{"formula": "sodium gold sulfide (NaAuS2)", "sg": "C2/m", "xc": "optPBE-vdW", "volume [Å³ per atom]": 23.3}
{"formula": "Ca2LaPt2PdGe3", "sg": "Amm2", "xc": "PET-OMat-S (machine-learned potential)", "volume [Å³ per atom]": 20.7}
{"formula": "molybdenum gallium carbide (Mo3GaC2)", "sg": "P63/mmc", "xc": "PBEsol", "volume [Å³ per atom]": 12.2}
{"formula": "Hf2Ir2CoNiAl2", "sg": "P-4m2", "case": "[100] axis strained uniaxially by +1%", "xc": "SevenNet-l3i5 (machine-learned potential)", "volume [Å³ per atom]": 15.0}
{"formula": "SnGe2O6", "sg": "P-31m", "xc": "r2SCAN", "volume [Å³ per atom]": 10.2}
{"formula": "Mg2Sn4Se5Te", "sg": "P3m1", "xc": "PBEsol", "volume [Å³ per atom]": 25.4}
{"formula": "cesium silver gold bromide (Cs8AgAuBr6)", "sg": "Immm", "xc": "r2SCAN", "volume [Å³ per atom]": 49.6}
{"formula": "Sn4SSe6Te", "sg": "P3m1", "xc": "HSE06+D3(BJ)", "volume [Å³ per atom]": 24.9}
{"formula": "ScNiGa", "sg": "P-62m", "xc": "r2SCAN", "volume [Å³ per atom]": 15.4}
{"formula": "ordered Ge2.5Si0.5C2", "sg": "Cm", "xc": "PET-MAD-S 1.6 (machine-learned potential)", "volume [Å³ per atom]": 14.0}
{"formula": "Ta-Pd compound Ta4Pd", "sg": "Fmmm", "xc": "r2SCAN", "volume [Å³ per atom]": 17.4}
{"formula": "zirconium manganese oxide (ZrMnO4)", "sg": "P21/c", "xc": "PBEsol", "volume [Å³ per atom]": 10.8}
{"formula": "Mg-Hf-Ti-Ag compound Mg3HfTi2Ag6", "sg": "Cmmm", "xc": "MACE-MPA-0 (machine-learned potential)", "remark": "doubtful: it relaxed to a cell whose proportions differ from the given one's by over 8%", "volume [Å³ per atom]": 18.4}
{"formula": "Y-V-Ni compound YVNi4", "sg": "F-43m", "xc": "PBEsol", "remark": "not the ground state", "volume [Å³ per atom]": 13.3}
{"formula": "Hf2SSe3", "sg": "P3m1", "case": "-3% biaxial strain in the (0001) plane", "xc": "r2SCAN+D3(BJ)", "volume [Å³ per atom]": 23.2}
{"formula": "Hg8S3O2SeTe2", "sg": "Pmm2", "xc": "PBEsol", "volume [Å³ per atom]": 25.6}
{"formula": "PbSnSeTe", "sg": "Pmm2", "case": "+2.4% isotropic strain within the (001) plane", "xc": "PET-MAD-S 1.6 (machine-learned potential)", "volume [Å³ per atom]": 32.5}
{"formula": "SrCuO2", "sg": "Cmcm", "case": "-1.2% uniaxial strain along [001]", "xc": "WC", "volume [Å³ per atom]": 14.1}
{"formula": "Sr-Ga-Bi compound Sr2Ga2Bi", "sg": "Cmmm", "case": "+2% isotropic strain within the (001) plane", "xc": "HSEsol+SOC", "volume [Å³ per atom]": 29.3}
{"formula": "orthorhombic LaTiO3", "sg": "Pnma", "case": "-0.8% uniaxial strain along [001]", "xc": "r2SCAN", "volume [Å³ per atom]": 12.3, "measured": "unstrained LaTiO3 (Pnma): volume 12.52 Å³/atom (diffraction)"}
{"formula": "SrCaCuO2F2", "sg": "Cmcm", "xc": "HSE06", "volume [Å³ per atom]": 13.5}
{"formula": "Hf3ZrO8", "sg": "R-3m", "case": "at 15 GPa", "xc": "PBEsol", "volume [Å³ per atom]": 10.1}
{"formula": "HfSn3S7Se", "sg": "R3m", "case": "-1.6% isotropic strain within the (0001) plane", "xc": "HSE06", "volume [Å³ per atom]": 23.3}
{"formula": "ordered Sc2S0.5Se0.5Te2", "sg": "Cm", "xc": "optB88-vdW", "volume [Å³ per atom]": 28.1}